Calculated properties

[GAM] Li2AlGaTe4 [Pc]: E_form = -0.4 eV per atom
[DFT (r2SCAN)] vacancy-ordered double perovskite cesium hexachlorostannate: E_form = -1.8 eV per atom
[vdW-DF3-opt1] AgCuO2 [#14], +3.6% shear deformation between [100] and [010]: calculated bandgap = 0.0 eV
[DFT (r2SCAN)] Cd2Mg2SeTe3 [#156]: unit-cell edge length a = 4.518 Å, lattice parameter c = 14.76 Å, ρ_calc = 4.679 g/cm3, average nearest-neighbour interatomic distance = 2.746 Å
[DFT (PBEsol)] Ni3Sn [#139]: calculated bandgap = 0.0 eV [experiment: Ni3Sn (P63/mmc): band gap = 0 eV (a metal, no gap)]
[PET-OMAD-S (machine-learned potential)] Hf2ScN [#160]: Hill shear modulus = 60.05 GPa, Young's modulus (Voigt–Reuss–Hill average) = 153.2 GPa, stiffness matrix element C11 = 213.1 GPa, stiffness matrix element C12 = 77.72 GPa, stiffness matrix element C13 = 57.81 GPa, stiffness matrix element C33 = 212.2 GPa
[HSE06+D3] C10H14O4Pt [#2], -1.6% (001) biaxial strain: longest Pt bond length in the first coordination shell = 1.983 Å, strain along the (001) plane normal = 1.119 %
[EAM (force field)] Pt2AgCu4 [#160]: lowest ω_opt(Γ) (< 0 if imaginary) = 27.93 cm-1
[DFT (LDA)] MgSnBi2 [#123]: DOS near EF (about ±0.2 eV) = 0.511 states/eV per atom, Fermi-surface average of vF = 9.291 10⁵ m/s
[LDA+SOC] Ge3Si [P21/m], +2% biaxial strain in the (001) plane: calculated bandgap = 0.0 eV
[PET-MAD-S 1.6 (machine-learned potential)] VB3 [#166]: Hill shear modulus = 196.7 GPa, Young's modulus (Voigt–Reuss–Hill average) = 466.2 GPa, stiffness matrix element C11 = 528.3 GPa, stiffness matrix element C12 = 97.95 GPa, stiffness matrix element C13 = 86.79 GPa, stiffness matrix element C33 = 626.5 GPa
[GW (G0W0@HSE06)] silver(III) oxide [#43], (100) biaxial strain, ε∥ = +2%, ε⊥ = 0: calculated direct band gap = 1.897 eV